Computed values

compound & symmetry & system & theory & remark & result & measured \\
\hline
monazite-type BiAsO$_4$ & - & - & SevenNet-0 (machine-learned potential) & - & heat of formation -1.3 eV atom⁻¹ & BiAsO4 (phase not stated): formation enthalpy = -795.21 kJ/mol (298.15 K) \\
MgZn2O3 & C2/m & -0.75% biaxial strain in the (001) plane & DFT-PBEsol & - & length of lattice vector a 15.50 Å; lattice parameter b 2.988 Å; length of lattice vector c 5.228 Å; ρ 5.897 g/cm³; mean nearest-neighbour distance 2.110 Å; shortest O–neighbor distance in the first coordination shell 2.099 Å & - \\
NbMo2ReS8 & P-6m2 & - & PBE+D3(BJ) & doubtful & highest spin moment of any atom 0.357 μB & - \\
Ta$_2$Nb$_2$CN$_3$ & P3m1, trigonal & - & optB88-vdW & - & theoretical bandgap energy 0.0 eV & - \\
CuIn$_4$AuSn$_4$ & C2, monoclinic & - & DFT-PBEsol & - & density of states within about 0.2 eV of the Fermi energy 0.404 states/eV per atom & - \\
GeSiO$_4$ & C2, monoclinic & -3.6% biaxial strain parallel to (001) & rigid-ion Morse (force field) & - & total energy per atom referenced to zero strain 10.53 meV atom⁻¹; average in-plane normal stress (+ tensile, − compressive) -2.149 GPa & - \\
EuFe$_3$Al$_9$ & C2/m, monoclinic & - & PBE+U & - & length of lattice vector a 5.058 Å; lattice parameter b 12.71 Å; length of lattice vector c 6.702 Å; conventional unit-cell parameter β 111.1 ° & - \\
WMoSe4 & P-6m2 & +3% biaxial strain in the (0001) plane, other dimensions held & PBE+D3(BJ) & - & total energy per atom referenced to zero strain 23.47 meV atom⁻¹; average in-plane normal stress (+ tensile, − compressive) 6.184 GPa & - \\
antiperovskite Sm$_3$InN & - & [001] axis strained uniaxially by +1.5% & DFT-PBE & - & volume 25 Å3/atom & unstrained Sm3InN (Pm-3m): volume = 23.64 Å³/atom (diffraction) \\
Co$_4$SiGe$_3$ & R3, rhombohedral & +2% biaxial strain parallel to (0001) & DFT-HSE06 & doubtful: the step to a band edge, which was taken from another method's bands, may not hold here & theoretical bandgap energy 0.0 eV & - \\
PbZnTe$_2$ & P3m1, trigonal & - & HSE06@PBE & - & theoretical bandgap energy 1.1 eV & - \\
Bi3SbTe6 & - & sheet & DFT-PBEsol & - & IP 5.3 eV & - \\
4H-SiC & - & +1.5% biaxial strain parallel to (0001) & vdW-DF-C09 & - & volume 11 Å3/atom & unstrained SiC (R3m): volume = 10.35 Å³/atom (diffraction) \\
Hf2Sn2S7Se & Cm & -1% biaxial strain in the (001) plane & DFT (LDA) & doubtful: the gap is so narrow that the bands may be crossed or inverted & theoretical minimum direct energy gap 0.043 eV & - \\
WMoS$_3$Se & - & isolated sheet & HSE03 & doubtful & electron affinity χ 4.2 eV & - \\
CdZn$_2$Te$_3$ & I-4m2, tetragonal & +3% shear deformation between [001] and [110] & DFT-PBEsol & - & theoretical bandgap energy 0.9 eV & - \\